Simulation summary

According to HSE06@PBE, Bi1 Cd1 Cl1 S2 (Pnma, #62) (-1% (100) biaxial strain) has a calculated E_g of 2.95 eV. At the HSE06@PBE level, As1 Hg3 I1 Se4 (P6_3mc, #186) (pressure: 3 GPa) shows a calculated E_g of 1.87 eV. Experimentally, As1 Hg3 I1 Se4 (P63mc) has an optical gap of 2.13 eV (taken as an indirect gap, at an unstated temperature, from a Tauc plot of absorption, on a single crystal).